When orthorhombic Mg$_2$Pb$_3$S$_3$Se$_2$ (Imm2) is calculated with vdW-DF2, the computed lowest direct band-gap energy E$_{dir}$ is 0.825 eV.

We ran hybrid DFT (HSE06) on tetragonal ordered Sn$_{0.5}$Si$_{0.25}$Ge$_{0.25}$O$_2$ (I$\bar{4}$m2) and found that its computed lowest direct band-gap energy E$_{dir}$ is 3.683 eV and its hole effective mass (harmonic mean over directions) is 3.034 m0.

When vacancy-ordered double perovskite cesium hexaiodoplatinate(IV) is calculated with WC, the computed lowest direct band-gap energy E$_{dir}$ is 0.553 eV. As measured, Cs2PtI6 (Fm-3m) has an optical gap of 1.3 eV (powder, UV-vis-NIR with integrating sphere).

We ran r²SCAN0 on orthorhombic KAg$_3$ZrSe$_2$S$_2$ (Cmm2) and found that its computed lowest direct band-gap energy E$_{dir}$ is 3.819 eV.

We ran r²SCANh on Ga5AlN4P2 (R3) and found that its computed lowest direct band-gap energy E$_{dir}$ is 1.457 eV.

We ran HSE06+D3 on triclinic HgGaCl$_4$ (P$\bar{1}$) (under 1 GPa) and found that its computed lowest direct band-gap energy E$_{dir}$ is 4.045 eV.

When NaLiHfF6 (P312) is calculated with WC, the computed lowest direct band-gap energy E$_{dir}$ is 7.710 eV.

We ran TPSSh on tetragonal AgCd$_2$AlS$_4$ (I$\bar{4}$2m) and found that its computed lowest direct band-gap energy E$_{dir}$ is 2.215 eV.

We ran hybrid DFT (HSE06) on PbMg2Cl6 (P-31m) (+2.25% shear strain between [1-100] and [11-20]) and found that its computed lowest direct band-gap energy E$_{dir}$ is 5.266 eV, its median energy of optical excitations is 10.64 eV, its strain energy E$_s$ is 0.836 meV atom⁻¹ and its τ is 0.381 GPa.

When hexagonal ordered InBr$_{1.5}$I$_{1.5}$ (P$\bar{6}$) (under 3 GPa) is calculated with SCAN+rVV10, the computed lowest direct band-gap energy E$_{dir}$ is 1.789 eV.

We ran vdW-DF-cx on tetragonal ordered CdGe$_{0.5}$Si$_{0.5}$N$_2$ (I$\bar{4}$2m) ((001)-plane biaxial strain: -1.5%) and found that its computed lowest direct band-gap energy E$_{dir}$ is 0.782 eV.

We ran hybrid DFT (HSE06) on K3Na2AuO2Te (P-4m2) and found that its computed lowest direct band-gap energy E$_{dir}$ is 2.865 eV and its hole effective mass (harmonic mean over directions) is 1.099 m0.

We ran optPBE-vdW on triclinic C$_{11}$H$_{20}$N$_2$Te$_3$ (P1) and found that its computed lowest direct band-gap energy E$_{dir}$ is 1.267 eV.

We ran r²SCANh on monoclinic C$_{38}$H$_{22}$ (P2$_1$/c) (under 2 GPa) and found that its computed lowest direct band-gap energy E$_{dir}$ is 1.955 eV.

When orthorhombic InGaS$_3$ (Cmc2$_1$) (uniaxial [001] strain of +1%, laterally clamped) is calculated with TASK, the computed lowest direct band-gap energy E$_{dir}$ is 3.066 eV. In experiments on unstrained InGaS3 (P61), the band gap is 2.73 eV (imaging spectroscopic ellipsometry).

When tetragonal TiGeO$_4$ (P$\bar{4}$m2) (fixed HfGeO$_4$ cell) is calculated with DFT (LDA), the computed lowest direct band-gap energy E$_{dir}$ is 1.298 eV.

When trigonal LaBiCu$_2$O$_4$ (P$\bar{3}$m1) is calculated with DFT (LDA), the computed lowest direct band-gap energy E$_{dir}$ is 1.656 eV.

When a sheet of Ge$_2$Bi$_2$Se$_5$ (biaxial in-plane strain ε = +0.5%) is calculated with GW (G0W0 from PBEsol), the computed lowest direct band-gap energy E$_{dir}$ is 0.999 eV.

We ran mBJ on YNbSe4 (I41/a) (at 6 GPa) and found that its computed lowest direct band-gap energy E$_{dir}$ is 0.631 eV.

We ran HSE06+D3(BJ) on monoclinic C$_{10}$H$_8$BrN$_3$O$_2$ (P2$_1$/m) and found that its computed lowest direct band-gap energy E$_{dir}$ is 3.339 eV and its hole effective mass (harmonic mean over directions) is 4.362 m0.

When double perovskite NaLa$_2$TaO$_6$ is calculated with mTASK, the computed lowest direct band-gap energy E$_{dir}$ is 5.501 eV.

When orthorhombic ordered Sc$_{0.2}$In$_{0.6}$Al$_{0.2}$N (Imm2) ((001)-plane biaxial strain: +2%) is calculated with DSH, the computed lowest direct band-gap energy E$_{dir}$ is 1.827 eV.

When SrAg2S2 (P-3m1) is calculated with DFT (PBEsol), the computed lowest direct band-gap energy E$_{dir}$ is 0.723 eV.

When rhombohedral Pb$_3$SeO$_6$ (R$\bar{3}$) is calculated with WC, the computed lowest direct band-gap energy E$_{dir}$ is 0.921 eV.

We ran HSE06@PBE on a sheet of ordered In$_{0.75}$Ga$_{0.25}$Te and found that its computed lowest direct band-gap energy E$_{dir}$ is 1.986 eV.

We ran r²SCANh on orthorhombic arsenic(III) telluride (Pnma) (remark: doubtful) and found that its computed lowest direct band-gap energy E$_{dir}$ is 0.845 eV. In experiments on As2Te3 (C2/m), the band gap is 1.0 eV (298 K).

When Ag2BrI (P4/mmm) is calculated with r²SCAN0, the computed lowest direct band-gap energy E$_{dir}$ is 4.547 eV.

We ran HSE12 on 1T-HfS2 (P-3m1) (-2% uniaxial strain along [0001]) and found that its computed lowest direct band-gap energy E$_{dir}$ is 3.131 eV and its hole effective mass (harmonic mean over directions) is 0.760 m0.

We ran evGW@r²SCAN on tetragonal SnCl$_2$F (I4/mmm) (fixed PbCl$_2$F cell) and found that its computed lowest direct band-gap energy E$_{dir}$ is 5.456 eV.

When Pb2Cd4Se3Te3 (Cm) (at 4.5 GPa) is calculated with B3PW91, the computed lowest direct band-gap energy E$_{dir}$ is 1.901 eV.

When rhombohedral BaSrSbBr (R3m) is calculated with DFT (r2SCAN), the computed lowest direct band-gap energy E$_{dir}$ is 1.508 eV.

When rock-salt NaCl (Fm$\bar{3}$m) ((110)-plane biaxial strain: +1.5%) is calculated with GW (G0W0 from PBE), the computed lowest direct band-gap energy E$_{dir}$ is 7.912 eV. As measured, unstrained NaCl (rock-salt, Fm-3m) has a band gap of 8.5 eV (approximate).